DFT results

| compound | symmetry | system | method | remark | result | experiment |
|---|---|---|---|---|---|---|
| CuAu-ordered Ga0.5In0.5Sb | - | under an applied pressure of 4 GPa | BLYP | - | atomic volume 32.3 Å^3/atom | - |
| hexagonal Li3Sb | - | - | PET-OMAD-S (machine-learned potential) | - | second-order elastic constant C44 14.16 GPa; isotropic Poisson ratio (VRH) 0.182; longitudinal wave speed cL in a polycrystal 4.395 km s⁻¹; shear sound speed (polycrystalline) 2.740 km s⁻¹; Debye characteristic temperature from elastic data 335.5 K | - |
| AgB4Ge | Pmmm | - | GGA-PBE | - | computed energy band gap 0.00 eV | - |
| PtCu2Ti | F-43m | - | GGA-PBE | - | electronic DOS in a window of about ±0.2 eV centered on the Fermi energy 0.867 states/eV per atom; average electron speed at the Fermi level 3.342 10⁵ m/s | - |
| defect chalcopyrite CdGa2Se4 | - | +4.5% biaxial strain in (001), no Poisson relaxation | LDA | - | electron band mass 0.12 m₀ | unstrained CdGa2Se4 (I-4): electron mass 0.14 m_e (single crystal, 13 K, analysis of measured exciton spectra) |
| ordered Hf0.5Zr0.5N | P-6m2 | - | GGA-PBE | - | lowest optical-branch frequency at the BZ center (negative for an imaginary mode) 147.8 cm^-1 | - |
| Co3Ga9Nd2 | Cmcm | - | GGA-PBE | - | atomic volume 16.5 Å^3/atom | - |
| ordered W0.5Mo0.5S2 | - | two-dimensional structure, in-plane uniaxial ε = +1%, ⊥ shortest lattice translation | GFN1-xTB (tight binding) | - | elastic strain energy 0.871 meV per atom; uniaxial stress (tension positive) 0.907 N/m | - |
| CoFe3Ni8 | Pmmm | - | LDA | - | electronic DOS in a window of about ±0.4 eV centered on the Fermi energy 0.876 states/eV per atom; spin polarization ratio near the Fermi energy -50.39 %; maximum local spin moment 2.799 μB | - |
| Ag6AlBi | Pmm2 | - | GGA-PBE | - | length of lattice vector a 4.709 angstrom; b 6.519 angstrom; unit cell dimension c 5.024 angstrom; density ρ 9.510 g/cm³; average nearest-neighbor distance 2.886 angstrom | - |
| Ni3Pd | Cmmm | (100)-plane biaxial strain: -3.6% | r²SCAN | - | total magnetic moment per atom 0.63 μB/atom | unstrained Ni0.75Pd0.25 (alloy, Fm-3m): saturation moment per atom 0.59 μB |
| ordered In0.5Ga0.5P0.5As0.5 | P3m1 | -3% uniaxial strain parallel to [0001] | GGA-PBE | - | lowest optical-branch frequency at the BZ center (negative for an imaginary mode) 49.43 cm^-1 | - |
| MoReS2Te2 | P3m1 | (0001)-plane biaxial strain: -0.8% | LDA | - | computed energy band gap 0.00 eV | - |
| Ruddlesden-Popper O4Sr2Zr | I4/mmm | under an applied pressure of 12 GPa | GGA-PBEsol | doubtful | hole conductivity effective mass (directional harmonic mean) 1.261 m₀ | - |
| CdSn2ZnO4 | Imm2 | at 3 GPa | r2SCAN+rVV10 | - | atomic volume 15.2 Å^3/atom | - |
| anatase-type O2Sn | - | - | GGA-PBEsol | - | relative energy vs. the P63/mmc polymorph -457.2 meV per atom | - |
| orthorhombic BaO3Ti | - | - | GW (G0W0 from PBE) | - | computed Eg^dir 4.391 eV | BaO3Ti (tetragonal, P4mm): smallest direct gap 3.05 eV (single crystal, 298 K, from k^2 extrapolation, optical absorption edge) |
| CuAu-ordered GaP0.5As0.5 | P-4m2 | (001)-plane biaxial strain: -2% | GGA-PBEsol | - | elastic strain energy 7.382 meV per atom; average in-plane normal stress (+ tensile, − compressive) -2.738 GPa | - |
| InGaS2 | - | sheet | PBEsol+D3(BJ) | - | computed energy band gap 2.34 eV | - |
| Al4CoNi3 | P4/mmm | under an applied pressure of 3 GPa | MEAM (force field) | - | atomic volume 11.7 Å^3/atom | - |
| SnCd2SeTe2 | P3m1 | - | LDA | - | electronic DOS in a window of about ±0.2 eV centered on the Fermi energy 0.148 states/eV per atom | - |
| MgZn2O3 | Cmc21 | - | AM05 | - | atomic volume 12.0 Å^3/atom | - |
| AsB | P-6m2 | - | GFN1-xTB (tight binding) | - | atomic volume 17.3 Å^3/atom | AsB (F-43m): volume 13.63 Å³/atom (diffraction) |
| TiTa2Si6 | C222 | -0.8% uniaxial strain along [100] | PET-MAD-S 1.6 (machine-learned potential) | - | elastic strain energy 0.934 meV per atom; longitudinal stress in uniaxial tension (+) or compression (−) -2.607 GPa | - |
| AsB3 | Cm | - | rVV10 | doubtful | unit cell dimension c 4.236 angstrom | - |
| SnSi5Ge6 | P3m1 | - | PET-OMat-S (machine-learned potential) | - | second-order elastic constant C44 34.53 GPa; isotropic Poisson ratio (VRH) 0.231; empirically estimated Vickers hardness 6.462 GPa; longitudinal wave speed cL in a polycrystal 5.427 km s⁻¹; shear sound speed (polycrystalline) 3.208 km s⁻¹; Debye characteristic temperature from elastic data 371.4 K | - |
| ordered ZnS0.5Se0.5 | P-4m2 | - | GGA-PBEsol | - | computed Eg^dir 1.545 eV | - |
| ordered W0.5Mo0.5SSe | - | two-dimensional structure, in-plane εxx = εyy = +1.6% | r2SCAN+rVV10 | - | computed energy band gap 1.46 eV | - |
| ordered Hf0.5Zr0.5Se2 | - | two-dimensional structure, in-plane uniaxial ε = +1.2%, ⊥ shortest lattice translation | HSEsol | - | computed energy band gap 1.05 eV | - |
| Al4As2NP | Cm | (001)-plane biaxial strain: -1.5% | r²SCAN | - | computed energy band gap 0.36 eV | - |
| CoS6Sr2W | Fm-3m | under an applied pressure of 8 GPa | PET-OMat-S (machine-learned potential) | - | atomic volume 19.0 Å^3/atom | - |
| ordered Ge0.1Si0.9 | I-4 | - | PET-OMat-S (machine-learned potential) | - | second-order elastic constant C44 70.99 GPa; isotropic Poisson ratio (VRH) 0.216; empirically estimated Vickers hardness 8.925 GPa; longitudinal wave speed cL in a polycrystal 7.908 km s⁻¹; shear sound speed (polycrystalline) 4.758 km s⁻¹; Debye characteristic temperature from elastic data 570.6 K | - |